K₃BaPt₈ (R3m), (0001) facet / r2SCAN meta-GGA / E_surf: 0.9 J/m^2
wurtzite zinc sulphide, N interstitial / r2SCAN, against HSE06's band edges / acceptor CTL w.r.t. VBM: 1.89 eV / trap depth of the deepest defect level, relative to the nearest band edge: 1.55 eV
Nb6RhAu (Pm-3), (321) surface / DFT (PBEsol) / E_surf: 2.6 J/m^2
Hf₂CuGe₄ (Cmcm), (041) facet / r2SCAN meta-GGA / work function φ: 4.8 eV
Y₅MgAl₃ (P6₃/mcm) / r2SCAN meta-GGA / energy cost of the most favourable interchange of two atoms of different species: 0.44 eV
MgZr₃Zn₄ (I4/mmm) / r2SCAN meta-GGA / mean atomic volume: 18 A^3/atom
face-centered cubic cobalt, double counting: fixed, kelvin: 600 / r2SCAN+DMFT at 600 K with a fixed double counting / minimum of the magnetic-ion character at the VBM and at the CBM (DMFT, 0 if gapless or if the gap is set by a wide band): 0.00 %
TiTa₄W₃ (R3m) / r2SCAN meta-GGA / mean atomic volume: 17 A^3/atom
Ni₂AuSn₄ (R-3m) / r2SCAN meta-GGA / density ρ: 9.51 g/cm^3 / energy above the lowest-energy combination of other phases: -8 meV atom⁻¹ / atomisation energy per atom: 3.86 eV atom⁻¹ / density of states at the Fermi energy: 0.36 per eV per atom
ZnNiGeO₄ (Pnma) / r2SCAN+U / mean atomic volume: 11 A^3/atom
lithium metavanadate (LiVO₃) (R-3) / r2SCAN meta-GGA / mean atomic volume: 10 A^3/atom
Fe₃Co₄Si (I4/mmm), (100) facet / r2SCAN meta-GGA / work function φ: 4.9 eV
VB2O4 (C2/c) / HSE06 hybrid DFT / net magnetic moment μ: 0.0 μB per atom
Sb₂TeSe₂ (R-3m) / HSE06 hybrid DFT / calculated direct band gap: 0.57 eV
GaTi7O16 (Immm) / r2SCANh / mean atomic volume: 10 A^3/atom
CsCl-type NiGa / r2SCAN meta-GGA / K0: 179 GPa
magnesium orthosilicate (Mg₂SiO₄) (Pbam) / HSE06 hybrid DFT / calculated Eg: 6.6 eV [measured: Mg2SiO4 (forsterite, Pnma): band gap 7.8 eV]
cuspidine-type Gd₄Ga₂O₉ / r2SCAN+U, at the ground state's structure / estimated energy separation from the Ce³⁺ 5d state to the conduction band minimum: -0.25 eV
UNiOs₂ (Fm-3m) / r2SCAN meta-GGA / net magnetic moment μ: 0.0 μB per atom
Sc₃Cu₂Ga (P-3m1), (12-34) facet / r2SCAN+rVV10 / work function φ: 3.5 eV
Nb₂NiSi₂ (Immm), (121) facet / r2SCAN meta-GGA (remark: on (121), next to Nb, Ni and Si) / energy of dissociatively adsorbed H₂ with adjacent fragments, using the r²SCAN functional: -0.69 eV
Cu7HgIn8Te16 (I-4), (112) surface / r2SCAN meta-GGA / E_surf: 0.3 J/m^2
ordered Ta₂.₅Nb₀.₅C₂ (C2/m), La at infinite dilution / r2SCAN meta-GGA / solution energy of La: 2.10 eV / solution energy of La at the solubility limit: 2.10 eV / La solute misfit volume ΔV: 10.4 Å³
CrVO4-type vanadium(III) phosphate / r2SCAN+U / mean atomic volume: 11 A^3/atom [measured: volume 10.65 Å³/atom (diffraction)]
CsLu₃Cu₂Te₆ (P-3m1), neutral Cu-site vacancy, μ_Cu at the Cu-rich limit / r2SCAN+rVV10 / defect formation enthalpy ΔHf: -0.5 eV
Ga₂₇As₂₆N (P1) / the study of doping limits (r2SCAN, against HSE06's band edges) / E_CBM − E_pin for n-type doping: 0.009 eV / p-type Fermi level limit above Ev: -0.55 eV
In₁₁GaW₁₂O₄₈ (Cmmm) / r2SCAN+U / G-modulus: 93 GPa / Young's modulus: 245 GPa
Ba₃Ga₃N₅ (C2/c), compare: mixture / LDA against the same mixture relaxed again / LDA decomposition energy (compound minus competing-phase mixture): 14 meV atom⁻¹
Sc₄AsTe₃ (Cmmm), (201) facet / r2SCAN meta-GGA / r2SCAN molecular adsorption energy of H₂O: -0.85 eV
ZnHfN₂ (P3m1) / HSE06 hybrid DFT / calculated direct band gap: 3.69 eV / density ρ: 9.33 g/cm^3 / energy above the lowest-energy combination of other phases: -45 meV atom⁻¹
silica (SiO₂) (I-42d) / r2SCAN meta-GGA / K0: 26 GPa [measured: SiO2 (phase not stated): bulk modulus 38 GPa (silica)]
Ba2CuO3 (Immm) / r2SCAN meta-GGA / mean atomic volume: 17 A^3/atom